DFT results

Task: estimate the r²SCAN result for ZrPdPtSiGe (C222, #21) (superlattice period 1 + 1).
Answer: enthalpy of formation -0.72 eV atom⁻¹

Q: What does PET-OMat-S (machine-learned potential) give for HfZrTiAlN (Pmma, #51) (superlattice period 2 + 2)?
A: The enthalpy of formation is -0.99 eV atom⁻¹.

Q: What does LDA give for CuAgC4N6 (C2/m, #12) (superlattice period 1 + 1) (remark: doubtful: it includes the strain energy of another functional's geometry)?
A: The enthalpy of formation is 0.31 eV atom⁻¹.

Q: What does PET-OMat-S (machine-learned potential) give for ordered Hf0.5Ti0.5Fe2Al (P4/mmm, #123) (superlattice period 1 + 1)?
A: The enthalpy of formation is -0.40 eV atom⁻¹.

Task: estimate the GGA-PBEsol result for Ag2SnAsSe4 (P1).
Answer: enthalpy of formation -0.18 eV atom⁻¹

Q: What does r²SCAN give for Sb3TeS (P2/c, #13) (superlattice period 2 + 2)?
A: The enthalpy of formation is -0.07 eV atom⁻¹.

Task: estimate the LAK result for SrMg2Au (Cmcm) (remark: doubtful: it includes the strain energy of another functional's geometry).
Answer: enthalpy of formation -0.48 eV atom⁻¹

Q: What does LDA give for FeRhPt (I4mm) (remark: not the ground state; doubtful: it includes the strain energy of another functional's geometry)?
A: The enthalpy of formation is -0.07 eV atom⁻¹.

Task: estimate the OFR2 result for TaRhCuPt3 (R3m, #160) (remark: doubtful: it includes the strain energy of another functional's geometry).
Answer: enthalpy of formation -0.22 eV atom⁻¹

Task: estimate the LDA result for T-YTaO4 (I41/a) (remark: doubtful: it includes the strain energy of another functional's geometry).
Answer: enthalpy of formation -3.74 eV atom⁻¹
When YTaO4 (M' monoclinic, P2/c) is measured, the formation enthalpy is -2067 kJ/mol (powder, 298 K, oxide melt solution calorimetry with literature oxide enthalpies).

Task: estimate the SCAN result for ReGaSi (P4/nmm, #129) (remark: doubtful: it includes the strain energy of another functional's geometry).
Answer: enthalpy of formation -0.33 eV atom⁻¹

Task: estimate the MACE-MPA-0 (machine-learned potential) result for La2FeRuGe2 (P-4m2, #115) (superlattice period 1 + 1).
Answer: enthalpy of formation -0.58 eV atom⁻¹